monoclinic Ge3Sn2Se2Te3 [#12] by HISS -> volume 27.1 Å³/atom
orthorhombic Pb5Se2S2Te [#71] by GAM -> formation energy from the elements -0.39 eV/atom
MnRu5Si4 [P4/mmm] by PET-OMat-S (machine-learned potential) (remark: not the ground state) -> volume 12.8 Å³/atom
B1 hafnium nitride by LDA -> volume 11.2 Å³/atom; vs lab value: volume 11.53 Å³/atom (diffraction)
HfZr2S2Te3Se [P1], Cm order with 31% unlike pairs by r2SCAN (remark: doubtful: it includes the strain energy of another functional's geometry) -> energy measured from that of the Cm ordering with an unlike-pair fraction of 44% -1.465 meV/atom
Mn6C2O [P-421m] by r2SCAN -> net spin moment 2.07 Bohr magnetons per atom
trigonal CsLiTeSe [#156] by PET-OMat-S (machine-learned potential) -> volume 37.6 Å³/atom
tetragonal YTi2Ir2 [#139] by PET-OMat-S (machine-learned potential) -> formation energy from the elements -0.84 eV/atom
Ca3ScAu4 [P4/mmm] by r2SCAN -> electronic density of states near the Fermi level (within about 0.2 eV) 0.673 states/eV per atom
trigonal Ni7AuSn8 [#164] by r2SCAN -> calculated density 9.144 g/cc, mean nearest-neighbor separation 2.563 Å, a-axis lattice constant 8.003 Å, unit cell dimension c 5.099 Å, average distance from the Au site to its 8 nearest neighbors 2.714 Å
monoclinic V3TeSe5 [#8] by rVV10 -> formation energy from the elements -0.59 eV/atom
orthorhombic Mn3AlB4 [#47] by LDA -> volume 8.1 Å³/atom
orthorhombic carbon ditelluride [#60], P = 1.5 GPa by HSE06+D3 (remark: without LO-TO splitting) -> maximum zone-center phonon frequency (no LO-TO splitting) 1138 cm-1
rhombohedral FrRb2Ag3Sb2 [#166] by PBEsol -> theoretical band gap 1.07 eV
tetragonal VIrCoGe [#99] by PBEsol -> volume 12.9 Å³/atom
hexagonal HfTe [#194] by PBEsol (remark: doubtful) -> ⟨v_F⟩ 3.816 10⁵ m/s
Sc3AlN4 [P21/m] by HSE06 -> theoretical band gap 1.30 eV
tetragonal MgAg2SiTe4 [#121], -1.5% [110] uniaxial strain by HSE06 -> a-axis lattice constant 6.241 Å, unit cell dimension c 12.81 Å, calculated density 5.182 g/cc, mean nearest-neighbor separation 2.627 Å, minimum first-shell coordination distance d_min of Ag 2.781 Å, maximum distance from Ag to its first-shell neighbors 2.787 Å
tetragonal HfZrSnO6 [#107] by MACE-MPA-0 (machine-learned potential) -> bulk modulus K 236 GPa
orthorhombic RuGa2 [#70], +1% equibiaxial strain in (001) by PBEsol -> energy relative to the unstrained structure 2.292 meV/atom, avg. in-plane stress (+ = tension) 2.942 GPa
beta-GaS [P63/mmc], +2.25% shear strain between [11-20] and [1-100] by r2SCAN+D3(BJ) -> m_h* (harmonic average over directions) 0.478 m0, energy relative to the unstrained structure 1.514 meV/atom, shear stress component 1.012 GPa
orthorhombic Ti5Ir [#65] by PBEsol -> minimum optical phonon frequency ω_min at the Γ point (imaginary modes negative) -48.70 cm-1
orthorhombic VFeCoNi [#47] by r2SCAN (remark: doubtful) -> net spin moment 0.46 Bohr magnetons per atom
tetragonal AgSnBi [#107] by rev-vdW-DF2 -> formation energy from the elements 0.05 eV/atom